## ZrS2 (Pca21)
r2SCAN meta-GGA results
atomic volume: 20.2 Å³/atom

## Na2SrS2 (P-3m1)
HSE06+BSE results
refractive index n at 589 nm with electron-hole interaction: 2.285

## zinc-blende ZnO, +2.4% uniaxial strain along [001]
PET-OMAD-S (machine-learned potential) results
atomic volume: 11.8 Å³/atom
observed: unstrained ZnO (P63mc): volume 11.90 Å³/atom (293 K, diffraction)

## Sr3Ca3CoCu2Al3 (No. 8)
DFT (PBEsol) results
remark: without LO-TO splitting
maximum zone-center phonon frequency (no LO-TO splitting): 303 cm-1

## SnGe5 (No. 156), at 6 GPa
DFT (PBEsol) results
DOS within ~0.2 eV of EF: 0.044 states/eV per atom

## BaAlGaB2O7 (No. 146), -1.2% uniaxial strain along [11-20]
HSE06 hybrid DFT results
theoretical minimum direct band gap: 6.150 eV

## SrMgAu2Sn (No. 119)
HSE06 hybrid DFT results
remark: without LO-TO splitting
maximum zone-center phonon frequency (no LO-TO splitting): 216 cm-1

## Mg2RuSn (No. 194), on the lattice of Mg2RuGa
r2SCAN meta-GGA results
average nearest-neighbour interatomic distance: 2.656 Å
⟨d⟩ from the Sn site to its 3 NNs: 2.495 Å

## WPt5 (No. 123)
HISS results
DOS within ~0.4 eV of EF: 0.779 states/eV per atom

## LaNiCuGa (No. 160)
r2SCAN meta-GGA results
cell parameter a: 4.219 Å
lattice constant c: 14.72 Å
mass density: 7.265 g cm⁻³
average nearest-neighbour interatomic distance: 2.552 Å

## Cd6Zn2SSe7 (P3m1), +4.5% biaxial strain in the (0001) plane
DFT-LDA results
strain energy: 28.94 meV atom⁻¹
average in-plane stress (tensile positive): 3.894 GPa

## NbTiN2 (No. 26)
DFT (PBEsol) results
DOS within ~0.2 eV of EF: 0.596 states/eV per atom
GH: 186.6 GPa
Young's modulus (Voigt–Reuss–Hill average): 463.8 GPa
Poisson's ratio (Hill): 0.243
polycrystalline longitudinal elastic wave velocity vl: 8.895 km/s
shear sound speed (polycrystalline): 5.182 km/s

## SrMgO2 (No. 129)
vdW-DF3-opt1 results
theoretical band gap: 3.22 eV

## Si3C (No. 31), -1.5% biaxial strain in the (100) plane
HSE06 hybrid DFT results
theoretical band gap: 0.00 eV

## Ni5SiAs (P4/mmm)
PBEsol+DMFT results
largest long-lived d-shell local moment in the paramagnetic state: 0.060 Bohr magnetons
largest equal-time local magnetic moment of any d shell: 0.997 Bohr magnetons
QP mass enhancement: 1.330

## CrGa2Te4 (P-3m1)
r2SCAN+rVV10 results
remark: without LO-TO splitting
maximum zone-center phonon frequency (no LO-TO splitting): 229 cm-1